DFT results

| Crystal | Symmetry | Case | Theory | Result | experiment |
|---|---|---|---|---|---|
| Cr1 Na1 O6 S1 | C2/m | - | r²SCAN+U | mass density 3.00 g/cm^3; signed distance to the hull of all other phases (positive above) 51 meV per atom | - |
| La1 Mg1 Si1 | P4/nmm | - | r²SCAN | formation energy per atom -0.58 eV per atom | - |
| Ge1 La2 Ni1 O6 | R3̄ | - | r²SCAN+U | formation energy per atom -2.82 eV per atom | - |
| Ba2 Br1 N1 | R3̄m | - | HSE | calculated band gap Eg 1.91 eV | - |
| C1 Lu1 | Pm3̄m | - | r²SCAN | formation energy per atom 0.84 eV per atom | - |
| Ga1 Ni4 P2 Zn1 | Pm | no spin | r²SCAN | G 70 GPa; Young's modulus (Y) 182 GPa | - |
| Cl2 Hg3 Te2 | I2₁3 | - | DD-r²SCANH with spin-orbit coupling | DD-r2SCANH minimum direct gap minus fundamental gap 0.00 eV | - |
| Mn2TiWO6 | R3 | - | r²SCAN | largest site-resolved magnetic moment 4.08 μ_B; saturation magnetization 0.85 T; magnitude of the spin polarisation P at the Fermi energy 100 %; energy by which FM order is favored over the best competing order 19.9 meV per magnetic atom | - |
| Ac2 Co1 O6 V1 | C2/m | - | r²SCAN | cell volume per atom 12.4 Å³ per atom | - |
| Ni2SBr2 | P63/mmc | - | r²SCAN+rVV10 | formation energy per atom -0.60 eV per atom | - |
| Ac1 Cl1 Po1 | Pnma | - | r²SCAN+rVV10 | K0 53 GPa | - |
| B2 Ba1 O4 | Pbcn | - | r²SCAN | calculated minimum vertical gap between the valence and conduction bands 5.32 eV | - |
| Mg1 O11 S2 Si2 | C2 | - | HSE | magnetic moment per atom 0.00 Bohr magnetons per atom | - |
| MgMn(CO3)2 | P2/c | - | r²SCAN+U | formation energy per atom -2.07 eV per atom | - |
| Ba2PbHfO6 | Fm-3m | - | DD-r²SCANH with spin-orbit coupling | DD-r2SCANH minimum direct gap minus fundamental gap 0.14 eV | - |
| YbGaGe | P63/mmc | - | r²SCAN | mass density 8.31 g/cm^3; signed distance to the hull of all other phases (positive above) -28 meV per atom; cohesive energy 3.58 eV per atom; total density of states (TDOS) at EF 0.43 per eV per atom | - |
| CdSb2O6 | P-31m | - | r²SCAN+rVV10 | mass density 6.57 g/cm^3; signed distance to the hull of all other phases (positive above) 6 meV per atom; cohesive energy 4.27 eV per atom | - |
| C2 Ca1 N2 Pt1 | Immm | - | r²SCAN | cell volume per atom 17.0 Å³ per atom | - |
| K1 Ni1 O5 Y2 | Pnma | - | r²SCAN+U | calculated band gap Eg 0.73 eV | - |
| Cu1 K2 Se4 Ta1 | Fddd | - | HSE | cell volume per atom 30.3 Å³ per atom | volume = 28.92 Å³/atom (293 K, diffraction) |
| Fe7 N2 Ni1 | C2/m | - | r²SCAN | magnetic moment per atom 1.97 Bohr magnetons per atom | - |
| I6 Mg2 Pb1 | P3̄1m | - | HSE06+D3 | calculated band gap Eg 3.45 eV | - |
| Ag1 As1 Mg1 | F4̄3m | - | GGA-PBE | mass density 5.40 g/cm^3; signed distance to the hull of all other phases (positive above) 32 meV per atom; cohesive energy 2.65 eV per atom; total density of states (TDOS) at EF 0.006 per eV per atom | - |
| Sr2NiMnO6 | Fm-3m | - | r²SCAN+U | formation energy per atom -2.10 eV per atom | - |
| W9O25Cl4 | P-1 | - | r²SCAN | cell volume per atom 21.9 Å³ per atom | - |
| Gd2 O7 Ti2 | Fd3̄m | - | r²SCAN | magnetic moment per atom 0.00 Bohr magnetons per atom | - |
| Fe2 La2 N1 Si2 | C2/m | - | r²SCAN | mass density 6.00 g/cm^3; signed distance to the hull of all other phases (positive above) 69 meV per atom; cohesive energy 5.23 eV per atom; total density of states (TDOS) at EF 0.38 per eV per atom | - |
| Al1 Na3 P2 | Ibam | - | r²SCAN | K0 30 GPa | - |
| KHgCl3 | Pnma | - | r²SCAN+rVV10 | magnetic moment per atom 0.00 Bohr magnetons per atom | - |
| CuHCl2F | Pnma | - | r²SCAN | formation energy per atom -1.05 eV per atom | - |
| CaZn(CO3)2 | R32 | - | HSE | calculated band gap Eg 5.92 eV | - |
| Hf6 Ni16 Si7 | Fm3̄m | - | r²SCAN | mass density 10.10 g/cm^3; signed distance to the hull of all other phases (positive above) -96 meV per atom; cohesive energy 5.80 eV per atom; total density of states (TDOS) at EF 0.50 per eV per atom | - |